AsNRuTh in No. 129 by r2SCAN -> atomic volume 18.0 Å³ per atom
Ca5Sb2Te2 in No. 64 by r2SCAN+rVV10 -> atomic volume 31.1 Å³ per atom
O31SeSi8Zn16 in No. 1 by r2SCANh -> atomic volume 11.5 Å³ per atom
ScGa3N4 in Cm by HSE06 -> atomic volume 12.1 Å³ per atom
ZrGe in Pnma by r2SCAN -> atomic volume 18.8 Å³ per atom
O8Sr3Ta2 in No. 88 by HSE06 -> atomic volume 14.5 Å³ per atom
Pb15SnTe16 in No. 229 by HSEsol -> atomic volume 33.2 Å³ per atom
Fe2(CH4N2S)2(NO)4(S2O3) in P-1 by r2SCAN+rVV10 -> atomic volume 12.3 Å³ per atom [measured: volume 12.80 Å³/atom (100 K, diffraction)]
As3Sr2Zn2 in No. 12 by r2SCAN+rVV10 -> atomic volume 23.6 Å³ per atom [measured: volume 23.86 Å³/atom (173 K, diffraction)]
AgAlO2 in P63/mmc by HSE06 -> atomic volume 11.0 Å³ per atom [measured: volume 11.09 Å³/atom (diffraction)]
O9P3Sc in No. 2 by r2SCAN -> atomic volume 15.1 Å³ per atom [measured: O9P3Sc (I-43d): volume 14.33 Å³/atom (diffraction)]
Mo5W2 in No. 166 by r2SCAN -> atomic volume 15.7 Å³ per atom
CrO6Ti2 in No. 162 by PBEsol -> atomic volume 9.7 Å³ per atom
In4Rh2Zr5 in No. 55 by r2SCAN -> atomic volume 20.6 Å³ per atom [measured: volume 20.23 Å³/atom (diffraction)]
Bi16TiSn15O56 in P-1 by r2SCAN -> atomic volume 13.8 Å³ per atom
O32Sr23TlZr4 in No. 65 by r2SCAN0 -> atomic volume 17.2 Å³ per atom